| crystal | space group | method | remark | result | expt. |
|---|---|---|---|---|---|
| TaNb3N4 | P-6m2 | DFT-PBEsol | - | density of states N(E) averaged over approximately E$_F$ ± 0.4 eV 0.110 states/eV per atom; relative energy vs. Fmm2 ordering -0.646 meV atom⁻¹ | - |
| silver indium ditelluride | R$\bar{3}$m | SevenNet-l3i5 (machine-learned potential) | without LO-TO splitting | ω$_{max}$(Γ) 119 1/cm | AgInTe2 (I-42d): highest zone-centre phonon 168 cm⁻¹ (far-infrared reflectivity) |